Computed values

[r²SCAN] tetragonal Al1 O4 Sb1 (P-421m): volume = 10 Å³/atom
[PBE] CsRh4Pb4 (I4/m): net magnetic moment = 0.0 μB/atom
[r2SCAN+rVV10] cubic H1 N1 Zr1 (F-43m), ISPIN = 1: theoretical least direct gap = 2.26 eV
[r²SCAN] Cs2CaCl4 (I4/mmm): hole self-trapping energy = 1.14 eV, depth of the self-trapped hole's level = 3.08 eV
[r²SCAN] monoclinic Al3 Si1 U1 (P2/m): net magnetic moment = 0.0 μB/atom
[PBEsol interface line-up with HSE06 oxide band edges] HfN on 2.5 nm HfO2 and 0.5 nm SiO2, oxygen plane with 3 C, contact plane with 2 Ta and 2 W, second plane with 1 C: effective work function = 4.61 eV
[r2SCAN+D4] GeI2 (Pmmn): theoretical least direct gap = 1.61 eV; vs measured: GeI2 (P-3m1): band gap = 2.59 eV (optical measurement)
[r²SCAN] monoclinic Ba1 P2 Pt2 Ra1 (P21), (100) surface plane: surface energy = 0.7 J/m2
[PBE with saddles] Cu with 0.05% Nb, 200 nm grains and Σ5(100) twist boundaries: activation energy of the metal in the covered boundary = 1.19 eV, solute left in the grains = 0.018 at%, segregation energy = -0.620 eV, log10 of the lifetime in hours = 3.91
[PBEsol] BN: monolayer hexagonal BN with 3 C added and 1 N removed, structure 89190d: energy from the start = 1.45 eV
[r²SCAN] Si: silicon with 3 O added, structure 657cde: energy from the start = -0.35 eV
[r2SCAN] Si_(1−x)Ge_x (x = 28%) doped with 10^20 cm⁻³ B and grown at 800 °C: log10 of the holes per cm³ = 20.00, acceptor level = 0.0217 eV, supersaturation = 0.279 eV